DFT results

Task: estimate the PBEsol result for CdAs2 [I4_122, #98] (at 4.5 GPa).
Answer: shear modulus (VRH average) 16.74 GPa, aggregate Young's modulus Y (VRH) 46.31 GPa, elastic stiffness coefficient c11 65.36 GPa, elastic stiffness coefficient c12 61.63 GPa and elastic stiffness coefficient c13 60.99 GPa

Task: estimate the SevenNet-0 (machine-learned potential) result for cubic CsHgCl3 (remark: without LO-TO splitting).
Answer: highest optical phonon frequency at Γ 192 1/cm

Q: What does HSE06+D3(BJ) give for HfSn2Se6 [R-3, #148]?
A: The theoretical bandgap energy is 0.68 eV.

Q: What does WC give for Sc3ZnAl2 [P4/mmm, #123]?
A: The DOS within ~0.4 eV of E_F is 0.596 states/eV per atom.

Task: estimate the r²SCAN+D3(BJ) result for Sb2ZrO5 [Cmc2_1, #36].
Answer: orientationally averaged electronic relative permittivity ε_r,∞ 4.788 and long-wavelength refractive index n_∞ averaged over polarisation directions 2.188

Task: estimate the HSE06 result for Cd4Zn2Se3STe2 [C2, #5].
Answer: ΔE_f -0.71 eV per atom

Task: estimate the PET-MAD-S 1.6 (machine-learned potential) result for HgInPS [R3m, #160].
Answer: ΔE_f -0.35 eV per atom

Task: estimate the DD-r²SCANH result for Rb2AgAsF6 [Fm-3m, #225] (keeping the Rb2NaAsF6 lattice).
Answer: theoretical minimum direct band gap 6.416 eV

Task: estimate the PBEsol result for NaIrS2 [R3m, #160].
Answer: cell volume per atom 17.9 Å³/atom

Task: estimate the PET-OMat-S (machine-learned potential) result for In4GaP2Sb3 [R3m] (on the lattice of In4GaAs2Sb3) (remark: without LO-TO splitting).
Answer: highest optical phonon frequency at Γ 278 1/cm

Q: What does r2SCAN give for HfMo2Si2C5 [P3m1, #156] (keeping the TiMo2Si2C5 lattice)?
A: The DOS within ~0.2 eV of E_F is 0.336 states/eV per atom.

Q: What does HSE06 give for ZrNi2Si2 [I4/mmm, #139]?
A: The ΔE_f is -0.88 eV per atom.

Task: estimate the MS2 result for CdO [Fm-3m, #225] (biaxially strained by -2.25% in the (110) plane).
Answer: cell volume per atom 12.7 Å³/atom
In experiments on unstrained CdO (Fm-3m), the volume is 12.95 Å³/atom (diffraction).

Q: What does OFR2 give for SrLaPd2Sb2 [P-3m1]?
A: The theoretical bandgap energy is 0.00 eV.

Q: What does rSCAN give for YTiN [P4/nmm, #129]?
A: The DOS within ~0.2 eV of E_F is 0.701 states/eV per atom.

Q: What does PET-MAD-S 1.6 (machine-learned potential) give for RbNaZnF6 [P312, #149] (keeping the RbNaHgF6 lattice)?
A: The lowest optical phonon frequency at Γ (imaginary shown as negative) is 70.56 1/cm.